formula & symmetry & case & measured & functional & remark & result \\
\hline
S$_{3}$SeWZr & P3m1, no. 156 & - & - & GFN1-xTB (tight binding) & doubtful: it relaxed to a cell whose proportions differ from the given one's by over 8% & cell volume per atom 19.6 Å3/atom \\
Hf$_{2}$O$_{8}$SiTi & I-4m2, no. 119 & - & - & GW (G0W0 from PBE) & - & calculated minimum direct band gap 6.115 eV \\
BaO$_{6}$SnZr$_{2}$ & I-42m, no. 121 & - & - & PBEsol & doubtful & electron band mass 0.51 m₀ \\
HfTiO4 & I-4m2 & +2.4% biaxial strain in the (001) plane, other dimensions held & - & r2SCAN & - & elastic strain energy 20.54 meV per atom; average in-plane stress (tensile positive) 10.30 GPa \\
ordered GaSe$_{0.75}$S$_{0.25}$ & P3m1, no. 156 & - & - & PBE+D3(BJ) & - & heat of formation -0.60 eV/atom \\
Bi$_{2}$Ga$_{2}$InP & I-4m2, no. 119 & +3% biaxial strain in the (001) plane, other dimensions held & - & LDA & - & electronic DOS in a window of about ±0.2 eV centered on the Fermi energy 0.175 states/eV per atom \\
InYAl2N4 & P-42m & +0.5% biaxial strain in the (110) plane & - & HSE06@PBE & - & calculated minimum direct band gap 2.920 eV \\
SSeW & P-3m1, no. 164 & +1.5% uniaxial strain along [11-20] & SSeW (Janus 2H-type monolayer, P3m1): highest zone-centre phonon = 420 cm⁻¹ (monolayer, 298 K, Raman) & PBE+D3(BJ) & without LO-TO splitting & ω$_{max}$(Γ) 418 1/cm \\
AuGaTe2 & R-3m & - & - & PET-OMAD-S (machine-learned potential) & - & elastic constant C$_{44}$ 45.94 GPa; polycrystalline Poisson's ratio ν (Hill average) 0.333; longitudinal acoustic velocity (polycrystalline average) 3.525 km s⁻¹; aggregate shear-wave velocity V$_{S}$ 1.764 km s⁻¹; Debye temperature derived from elastic moduli 205.4 K \\
Ba$_{2}$LiO$_{4}$Sc & P4/mmm, no. 123 & -0.5% biaxial strain in the (001) plane & - & rigid-ion Morse (force field) & - & cell volume per atom 18.0 Å3/atom \\
rutile HfO$_{2}$ & - & - & HfO2 (monoclinic, P21/c): smallest direct gap = 5.61 eV (powder, 300 K, diffuse reflectance) & PW91 & - & calculated minimum direct band gap 3.891 eV \\
ordered AlP$_{0.5}$As$_{0.25}$Sb$_{0.25}$ & Amm2, no. 38 & - & - & PBEsol & - & directional harmonic mean hole mass ⟨1/m$_{h}$*⟩⁻¹ 0.249 m₀ \\
MgZn2O3 & Cm & -1% biaxial strain in the (001) plane & - & LDA & - & directional harmonic mean hole mass ⟨1/m$_{h}$*⟩⁻¹ 0.695 m₀ \\
ordered InP$_{0.75}$As$_{0.25}$ & R-3m, no. 166 & -2.4% biaxial strain in the (10-10) plane, other dimensions held & - & r2SCAN & - & electronic DOS in a window of about ±0.2 eV centered on the Fermi energy 0.433 states/eV per atom \\
ordered Ta$_{0.5}$Nb$_{0.5}$Co$_{3}$ & P-6m2, no. 187 & +2.4% biaxial strain in the (0001) plane & - & PBEsol & - & electronic DOS in a window of about ±0.2 eV centered on the Fermi energy 1.021 states/eV per atom; elastic strain energy 21.00 meV per atom; average in-plane stress (tensile positive) 11.48 GPa \\
AgLiP$_{2}$S$_{6}$ & C2, no. 5 & -0.5% biaxial strain in the (010) plane & - & PBEsol & - & electron band mass 1.74 m₀ \\